DFT-r2SCAN predicts that NbSe$_2$Br$_2$ in C2/m has a m$_e$* of 0.73 m₀.

DFT-r2SCAN predicts that MgZnO2 in R-3m has a D$_{calc}$ of 5.31 g/cm3, a decomposition energy (negative if stable) of 50 meV per atom and a cohesive energy per atom of 4.47 eV atom⁻¹.

r²SCAN, for the best-conducting or the mean polarisation gives beta-magnesium silver antimonide in P4/nmm an energy ħω_pl of the lowest plasma resonance (highest-conductivity or mean polarisation) of 13.01 eV.

DFT-r2SCAN gives BaCuBiSb in I4/mmm a total magnetic moment per atom of 0.00 Bohr magnetons per atom.

DFT-r2SCAN gives Mg$_4$ScO$_4$N in I4/mmm a D$_{calc}$ of 3.71 g/cm3 and a cohesive energy per atom of 5.47 eV atom⁻¹.

r²SCAN+rVV10 predicts that NiAs-type cobalt monoantimonide has a volume of 16.4 Å³/atom. Experimentally, it has a volume of 16.79 Å³/atom (diffraction).

DFT-r2SCAN predicts that K$_6$Au$_3$S$_2$ in Immm has a volume of 31.1 Å³/atom.

DFT-HSE06 gives BIBO (bismuth triborate) a computed smallest direct band-gap energy E$_g$,dir of 5.86 eV.